PBEsol0 run on InAl3P4 (No. 156), biaxially strained by +3% in the (11-20) plane finished: calculated minimum direct band gap = 2.726 eV
PBEsol0 run on RbGeBrI2 (No. 8) finished: calculated band gap Eg = 1.9 eV
DFT (PBEsol) run on Ga3AlAs4 (No. 9) finished: average volume per atom = 23 A^3/atom
DFT (PBE) run on Ta3Ru5B2 (P4/mbm), -1.2% uniaxial strain along [110] (remark: doubtful: the k-mesh, or the interpolation on it, may be too coarse) finished: cell parameter along the c axis = 3.014 angstrom, ρ = 13.31 g/cm^3, average nearest-neighbor distance = 2.332 angstrom, shortest B nearest-neighbour distance = 2.180 angstrom, first-shell B bond distance (max.) = 2.214 angstrom, average transverse strain = 0.313 %
DFT (PBE) run on C15 ZrCo2, AFM stacking of FM (001) layers finished: ρ = 8.494 g/cm^3, average nearest-neighbor distance = 2.576 angstrom [measured: ZrCo2 (Fd-3m): density = 8.46 g/cm³]
DFT (PBEsol) run on Ti6FeTeS (No. 174) finished: average volume per atom = 15 A^3/atom
HSE06@PBE run on ZnHgI4 (No. 115), biaxially strained by +2.4% in the (001) plane finished: calculated minimum direct band gap = 2.400 eV
optB88-vdW run on Mg3Zn5O8 (Pm), Pm order with 42% unlike pairs finished: energy per atom referenced to the Pm-ordered phase with 46% unlike pairs = 0.617 meV per atom
WC run on Sr2Hg4CdSn (No. 166) finished: calculated band gap Eg = 0.0 eV
mBJ run on BaSnTi2O6 (No. 38) finished: electron effective mass = 1.15 m0
MS2 run on alpha-V2O5, biaxially strained by -3.6% in the (001) plane finished: calculated minimum direct band gap = 2.518 eV [measured: unstrained V2O5 (Pmmn): smallest direct gap = 2.3 eV (powder, diffuse reflectance)]
SevenNet-l3i5 (machine-learned potential) run on ReRu (No. 166) finished: average volume per atom = 15 A^3/atom